formula & symmetry & case & functional & result & experiment \\
\hline
K2MgGeSe4 & I-42m & - & r2SCAN+D3(BJ) & theoretical minimum direct band gap 2.396 eV & - \\
Zr4S5Se3 & Cm & - & MVS & theoretical minimum direct band gap 0.755 eV & - \\
Ag3ZrF7 & Cm & using the Ag3TiF7 cell parameters & PBE0 & theoretical minimum direct band gap 4.131 eV & - \\
rutile GeO2 & P42/mnm & -2% uniaxial strain along [001] & HSE06 hybrid DFT & theoretical minimum direct band gap 3.931 eV & unstrained GeO2 (rutile, P42/mnm): band gap = 4.6 eV (single crystal, spectroscopic ellipsometry) \\
Rb2PdO2 & Immm & - & r2SCANh & theoretical minimum direct band gap 2.692 eV & - \\
InGaAl2P4 & Amm2 & - & TASK & theoretical minimum direct band gap 2.302 eV & - \\
ordered Ga0.25Sc0.25In0.5N & I4/mmm & under 8 GPa & DFT-LDA & theoretical minimum direct band gap 1.699 eV & - \\
KMgTeI & P3m1 & - & TPSS & theoretical minimum direct band gap 2.865 eV & - \\
K4SeSO6 & P3m1 & - & HSE06 hybrid DFT & theoretical minimum direct band gap 5.854 eV & - \\
scandium sesquiselenide (Sc2Se3) & Pnma & (001) in-plane biaxial strain of +4.5% & PBE0+SOC & theoretical minimum direct band gap 1.597 eV; energy relative to the unstrained structure 33.23 meV per atom; avg. in-plane stress (+ = tension) 5.010 GPa & unstrained Sc2Se3 (Fddd): band gap = 2.13 eV \\
Al5PAs2Sb2 & R3m & - & HSE06 hybrid DFT & theoretical minimum direct band gap 1.283 eV; hole effective mass (harmonic mean over directions) 0.251 m_0 & - \\
ordered Zn2Se0.5S0.5Po & I-4 & +2% axial strain in the [110] direction & HSE06 hybrid DFT & theoretical minimum direct band gap 1.171 eV & - \\
KRbLaBiSe4 & P2/m & - & r2SCAN50 & theoretical minimum direct band gap 4.509 eV & - \\
SNF & P-421c & - & PBEsol+D3 & theoretical minimum direct band gap 3.568 eV & - \\
MgCd2ZnTe4 & Pmm2 & - & GGA-PBEsol & theoretical minimum direct band gap 1.123 eV & - \\
InNbO4 & Cmcm & - & HISS & theoretical minimum direct band gap 6.185 eV & - \\
BN & P-6m2 & +0.5% uniaxial strain along [0001] & DD-PBE0 & theoretical minimum direct band gap 6.692 eV & BN (hexagonal (h-BN), P63/mmc): smallest direct gap = 6.45 eV (film, doped, 300 K, photocurrent excitation spectroscopy) \\
Al3B2As5 & Imm2 & (100) in-plane biaxial strain of -3% & HSE06 hybrid DFT & theoretical minimum direct band gap 1.327 eV; energy relative to the unstrained structure 25.60 meV per atom; avg. in-plane stress (+ = tension) -7.457 GPa & - \\
AlInN2 & P-4m2 & +3% uniaxial strain along [100], other dimensions held & r2SCANh & theoretical minimum direct band gap 1.953 eV & Al0.5In0.5N (alloy, wurtzite, P63mc): optical gap = 2.56 eV (film, sputtered on sapphire, degenerate n-type 10^20-10^21 cm-3, Burstein-Moss shifted) \\
BaBSe3 & P1 & using the BaBS3 cell parameters & HSE06 hybrid DFT & theoretical minimum direct band gap 1.808 eV & - \\
ordered Si0.125Ge0.875 & P-4m2 & under 8 GPa & HSE06 hybrid DFT & theoretical minimum direct band gap 0.999 eV & - \\
cubic gallium mononitride & - & +2.25% axial strain in the [111] direction & HSE06 hybrid DFT & theoretical minimum direct band gap 2.817 eV & unstrained GaN (zincblende, F-43m): band gap = 3.3 eV (0 K, direct) \\
B3N2P & I-4m2 & under 3 GPa & HSE06 hybrid DFT & theoretical minimum direct band gap 2.698 eV & - \\
GeSbS3 & R-3 & - & HSEsol & theoretical minimum direct band gap 0.831 eV & - \\